CaPt<sub>2</sub>GeSi (No. 129); r2SCAN meta-GGA; formation energy -0.93 eV atom⁻¹
CaF2 (Pnma); DFT (PBEsol); volume 12.2 Å³ per atom [measured: CaF2 (Fm-3m): volume 13.59 Å³/atom (diffraction)]
Mg<sub>3</sub>Cd<sub>3</sub>Se<sub>2</sub>Te<sub>4</sub> (No. 156), substitutional Zn on the Mg site (site 2 of 3), 1 in 9; r2SCAN meta-GGA; lattice constant a 4.477 Å; cell length c 21.90 Å; mean dopant-site bond length (CN = 4) 2.614 Å; ΔV<sub>atom</sub>/V<sub>atom</sub> -0.822 %
WMo<sub>14</sub>Al intermetallic (No. 123), neutral Mo vacancy (site 2 of 5), 32-atom cell; v2-sregTM; electronic DOS in a window of about ±0.4 eV centered on the Fermi energy 0.688 states/eV per atom